First-principles data

DFT (PBEsol) gives LaIrZn [P-6m2] a near-Fermi-level density of states (DOS, window half-width ≈ 0.2 eV) of 0.472 states/eV per atom, a C11 of 145.0 GPa, a C12 of 149.2 GPa, a C13 of 67.41 GPa, a C33 of 110.7 GPa and a C44 of 28.45 GPa.
RS-DDH predicts that Ga₂Se₂S [Cm, No. 8] has a calculated band gap of 1.8 eV.
DFT (r2SCAN) gives Y2FeZnC [P4/mmm] (+1.2% uniaxial strain along [110]) a near-Fermi-level density of states (DOS, window half-width ≈ 0.2 eV) of 0.401 states/eV per atom, a ΔE vs. the undeformed cell of 0.918 meV per atom and an axial stress under uniaxial loading (tensile positive) of 1.379 GPa.
r2SCAN-L gives MgCdZnO3 [P-3m1] a mean atomic volume of 11 A^3/atom.
optB88-vdW predicts that CrNiP [P6̄2m, No. 189] has a calculated band gap of 0.0 eV.
r2SCAN-L gives Co₅Ni [P4/mmm, No. 123] (remark: doubtful: it includes the strain energy of another functional's geometry) a formation energy per atom of 0.0 eV/atom.
DFT (PBEsol) gives LuNbAl₄ [F4̄3m, No. 216] a VRH shear modulus G of 89.63 GPa, a VRH Young's modulus of 213.7 GPa, a C11 of 242.8 GPa, a C12 of 52.30 GPa, a C44 of 86.07 GPa and a ν_VRH of 0.192.
hybrid DFT (HSE06) predicts that Ga4PNSb2 [Amm2] has a mean atomic volume of 22 A^3/atom.
rev-vdW-DF2 predicts that BaTeF6 [C2/m] has a mean atomic volume of 27 A^3/atom. In the lab, BaTeF6 (Fdd2) shows a volume of 16.11 Å³/atom (diffraction).
optB88-vdW predicts that Ca₂Au [I4/mmm, No. 139] (remark: without LO-TO splitting) has a top zone-centre optical mode of 201 1/cm.
TM gives zirconium monosulfide (ZrS) [P4/nmm, No. 129] (biaxially strained by +1.6% in the (110) plane) (remark: doubtful) a ⟨v_F⟩ of 4.414 10⁵ m/s.
PET-OMAD-S (machine-learned potential) gives BaSr₃Ga₄Si₄ [P6̄m2, No. 187] a mean atomic volume of 24 A^3/atom.
r2SCAN+rVV10 gives LaPtSi₂ [R3̄m, No. 166] a calculated band gap of 0.0 eV.
DFT (r2SCAN) predicts that Mg2Zn2S3Se [Pm] (+0.8% uniaxial strain along [010]) has a first-shell Se bond distance (max.) of 2.557 Å and a mean transverse normal strain of -0.252 %.
hybrid DFT (HSE06) gives In3Al2As5 [R3m] (+4.5% uniaxial strain along [0001]) a calculated band gap of 0.6 eV.
hybrid DFT (HSE06) gives PbMgC₂O₆ [R3̄, No. 148] (in the unit cell of BaMgC₂O₆) a calculated E_g (direct) of 5.749 eV.
r2SCAN+SOC predicts that Cd3SnS2Te2 [P3m1] (at 6 GPa) has a mean atomic volume of 28 A^3/atom.
DFT (PBEsol) gives ZnLaPtAu [R3m, No. 160] a mean atomic volume of 21 A^3/atom.
SevenNet-l3i5 (machine-learned potential) gives BaHBrCl [Pm, No. 6] (remark: without LO-TO splitting) a top zone-centre optical mode of 4383 1/cm.
DFT (PBEsol) gives Au₂SnGeTe₄ [Fmm2, No. 42] a mean atomic volume of 31 A^3/atom.
LAK gives Hf₂SSe₂Te [P3m1, No. 156] (remark: doubtful: it includes the strain energy of another functional's geometry) a formation energy per atom of -1.4 eV/atom.
r2SCAN+rVV10 predicts that Ti₂MoS₅Se [P3m1, No. 156] has a formation energy per atom of -1.3 eV/atom.
DFT (r2SCAN) predicts that Ga₂S₂Se [I4₁md, No. 109] has a unit-cell edge length a of 6.903 Å, a c of 10.48 Å, a crystal density of 3.759 g/cm3 and a mean nearest-neighbour distance of 2.302 Å.
OFR2 predicts that BaMgAl₂Ga [F222, No. 22] has a calculated band gap of 0.0 eV.